Sb4Te3 (R-3m): theory against experiment

### Volume
| source | value | notes |
|---|---|---|
| optPBE-vdW | 33.86 Å³/atom | calculated |
| rev-vdW-DF2 | 32.22 Å³/atom | calculated |
| r2SCAN+rVV10 | 32.18 Å³/atom | calculated |
| r2SCAN+D4 | 32.41 Å³/atom | calculated |
| optB86b-vdW | 32.09 Å³/atom | calculated |
| SevenNet-l3i5+D3(BJ) (machine-learned potential) | 31.04 Å³/atom | calculated |
| SCAN+rVV10 | 31.25 Å³/atom | calculated |
| r2SCAN+D3(BJ) | 32.04 Å³/atom | calculated |
| DFT-LDA | 30.3 Å³/atom | calculated |
| expt. | 31.50 Å³/atom | 293 K, diffraction |

### Lattice constant c
| source | value | notes |
|---|---|---|
| r2SCAN+rVV10 | 84.54 Å | calculated |
| r2SCAN+D3(BJ) | 84.05 Å | calculated |
| rVV10 | 84.54 Å | calculated |
| expt. | 83.564 Å | 293 K, diffraction |

### Lattice constant a
| source | value | notes |
|---|---|---|
| rVV10 | 4.405 Å | calculated |
| r2SCAN+D3(BJ) | 4.3 Å | calculated |
| r2SCAN+rVV10 | 4.301 Å | calculated |
| expt. | 4.275 Å | 293 K, diffraction |